Within DFT-PBEsol, GeC (#156) (under biaxial strain of -3% in the (0001) plane) is found to have a computed lowest direct bandgap of 3.226 eV.
CdCl2-type CdBr$_2$ was studied in PBE+D3, where its average volume per atom equals 29.6 A^3/atom.
A sheet of BiSbSe3 was studied in DFT-PBE, where its computed lowest direct bandgap equals 0.899 eV.
Mg2TiGeO6 (R3) (+1% uniaxial strain along [0001]) was studied in DFT (LDA), where its a-axis length equals 4.963 Å, its cell length c equals 13.74 Å, its mass density equals 4.503 g/cm³, its average nearest-neighbor distance equals 1.890 Å, its min. Mg–1NN distance equals 2.018 Å and its d$_{max}$ from Mg to its first coordination shell equals 2.153 Å.
Within r2SCAN+D3(BJ)+SOC, HfZrO$_4$ (#115) (remark: without LO-TO splitting) is found to have an ω$_{max}$(Γ) of 665 1/cm.
A two-dimensional structure of WCrO$_6$ was studied in DFT-PBE, where its ΔH$_f$ equals -1.77 eV/atom.
high tridymite (SiO$_2$) (uniaxial strain ∥ [1$\bar{1}$00]: -2%) was studied in non-SCC DFTB (tight binding), where its average volume per atom equals 16.1 A^3/atom. Experimentally, unstrained SiO2 (P63/mmc) has a volume of 15.23 Å³/atom (diffraction).
Within DFT-PBE, Mg$_2$Cd$_2$S$_3$Se (#65) ((010)-plane biaxial strain: +2%, cell clamped out of plane) is found to have an energy relative to the unstrained structure of 7.178 meV atom⁻¹ and a mean biaxial stress (tension positive) of 2.898 GPa.
Within DFT-PBEsol, Hf$_3$ZrMoWN$_6$ (#146) (under biaxial strain of +2.4% in the (0001) plane) is found to have an average volume per atom of 11.5 A^3/atom.
Within DFT-PBE, MnNi2Zn (Pmmm) (+3% shear strain between [010] and [100]) is found to have a net spin moment of 1.08 μB/atom.
Within PW91, AuIn (#123) is found to have a density of states within about 0.2 eV of the Fermi energy of 0.408 states/eV per atom.
Within DFT-PBE, Sr$_4$ScNbSe$_8$ (#12) (at 4 GPa) is found to have an a-axis length of 16.08 Å, a b-axis lattice constant of 5.004 Å, a cell length c of 9.934 Å, a mass density of 4.905 g/cm³, an average nearest-neighbor distance of 2.670 Å and a min. Nb–1NN distance of 2.502 Å.